Simulation summary

Q: What does r2SCAN+U give for F6MoPb (R-3)?
A: The volume is 16.8 Å³/atom.

Q: What does HSE06 give for BYF (C2/m)?
A: The calculated direct gap E_g^dir is 9.60 eV, the mass density is 4.99 g cm⁻³ and the formation energy with respect to competing phases is -12 meV atom⁻¹.
In the lab, it shows a density of 4.97 g/cm³ (monoclinic, single crystal).

Q: What does r²SCAN give for SD-Li2NO2P?
A: The total magnetic moment per atom is 0.00 μB per atom.

Task: estimate the r²SCAN result for Fe2Mn3Se6 (C2).
Answer: mass density 4.61 g cm⁻³ and cohesion energy 3.77 eV atom⁻¹

Q: What does r²SCAN give for CaPb (Cmcm)?
A: The volume is 31.8 Å³/atom.

Q: What does r²SCAN give for Na2Se3Si (C2)?
A: The mass density is 3.24 g cm⁻³ and the cohesion energy is 3.37 eV atom⁻¹.

Q: What does r²SCAN give for BNiTa (Cmcm)?
A: The B is 273 GPa, the modulus of rigidity is 165 GPa and the Young's modulus (Y) is 411 GPa.

Task: estimate the PBE result for Nb4Ru (I4/m).
Answer: mass density 9.14 g cm⁻³, cohesion energy 7.12 eV atom⁻¹ and density of states at the Fermi level 0.67 per eV per atom

Q: What does r²SCAN give for Fe5CoP3 (Ama2)?
A: The mass density is 7.31 g cm⁻³, the formation energy with respect to competing phases is 13 meV atom⁻¹, the cohesion energy is 4.59 eV atom⁻¹ and the density of states at the Fermi level is 0.39 per eV per atom.

Task: estimate the r2SCAN+rVV10 result for lanthanum yttrium sulfide (Pnma).
Answer: calculated bandgap energy 1.14 eV
In the lab, LaYS3 (P21/m) shows a band gap of 2.0 eV (at an unstated temperature).

Q: What does r2SCAN+rVV10 give for AlH3MgO4 (Pm)?
A: The calculated direct gap E_g^dir is 5.74 eV.

Q: What does r2SCAN+rVV10 give for HLiNb2O6 (P1)?
A: The heat of formation is -2.59 eV atom⁻¹.

Q: What does r²SCAN give for CuEuP2Zn (P3m1)?
A: The volume is 18.5 Å³/atom.

Q: What does r2SCAN+rVV10 give for Br3Cl11Pb7 (Pm)?
A: The volume is 27.4 Å³/atom.

Task: estimate the r²SCAN result for GeNi5Zn2 (Pmm2).
Answer: total magnetic moment per atom 0.00 μB per atom

Q: What does HSE06 give for Sc2InCl4F3 (P2/m)?
A: The B (HSE06) is 22 GPa, the shear modulus calculated with the HSE06 hybrid functional is 13 GPa and the Young's modulus calculated with HSE06 is 33 GPa.

Q: What does r2SCAN+rVV10 give for Cl6CuI2Nb (Cm)?
A: The mass density is 3.70 g cm⁻³, the formation energy with respect to competing phases is 68 meV atom⁻¹ and the cohesion energy is 3.19 eV atom⁻¹.

Task: estimate the HSE06 result for Br4I8Sc2Sn3 (P-1).
Answer: calculated bandgap energy 2.57 eV

Q: What does HSE06 give for CsNbI3 (P63/mmc)?
A: The calculated direct gap E_g^dir is 2.37 eV and the mass density is 4.89 g cm⁻³.

Task: estimate the LDA against the same mixture result for BiCuSr (P63/mmc) (compare: mixture).
Answer: LDA decomposition energy (compound minus competing-phase mixture) 38 meV atom⁻¹

Task: estimate the r²SCAN result for CaInRh2 (Fm-3m).
Answer: volume 17.6 Å³/atom

Q: What does PBE give for Cs6MgP2Te (R-3m)?
A: The volume is 51.1 Å³/atom.

Q: What does HSE06 give for LiCaBi (Pnma)?
A: The volume is 26.0 Å³/atom.

Q: What does r²SCAN give for AgAsK2 (Cmcm)?
A: The modulus of rigidity is 12 GPa and the Young's modulus (Y) is 31 GPa.

Q: What does r2SCAN+rVV10 give for RbF·H2O (Imm2)?
A: The volume is 14.7 Å³/atom.

Task: estimate the PBE result for Cs5GdS4 (I222).
Answer: mass density 3.44 g cm⁻³, formation energy with respect to competing phases 23 meV atom⁻¹ and cohesion energy 3.28 eV atom⁻¹

Q: What does r²SCAN give for Bi2Fe2O9Sr3 (Imm2)?
A: The calculated bandgap energy is 0.00 eV.

Task: estimate the r²SCAN result for half-Heusler NaMgP (F-43m).
Answer: heat of formation -0.68 eV atom⁻¹

Q: What does rev-vdW-DF2 give for monoclinic sodium antimony disulfide?
A: The heat of formation is -0.74 eV atom⁻¹.

Q: What does HSE06+D3 give for HgAu3AsO4 (P1)?
A: The heat of formation is -0.35 eV atom⁻¹.

Task: estimate the r2SCAN+rVV10 result for KPdRbSe6 (P42/m).
Answer: total magnetic moment per atom 0.00 μB per atom

Q: What does r2SCAN+rVV10 give for Cl4CoK (C2/c)?
A: The total magnetic moment per atom is 0.00 μB per atom.